DFT results

At the DFT (PBEsol) level, monoclinic Ca2Ti2SnO8 (calcium titanium tin oxide) (space group No. 12) (under uniaxial strain of +1.5% in the [001] direction) shows a volume of 12.8 Å^3/atom.
At the vdW-DF2 level, RbCrSe2O8 (space group P-3) shows a net magnetic moment μ of 0.25 Bohr magnetons per atom.
At the hybrid DFT (HSE06) level, rhombohedral MgTiO3 (magnesium titanium oxide) (space group No. 155) (R32 ordering, 12% unlike pairs) shows a volume of 10.8 Å^3/atom. In the lab, MgTiO3 (R-3) shows a volume of 10.25 Å³/atom (diffraction).
According to PET-OMat-S+D3(BJ) (machine-learned potential), CsKTeF6 (space group P312) (+2.4% shear strain between [0001] and [11-20]) has an E_strained − E_unstrained of 0.243 meV/atom and a stress in shear of 0.155 GPa.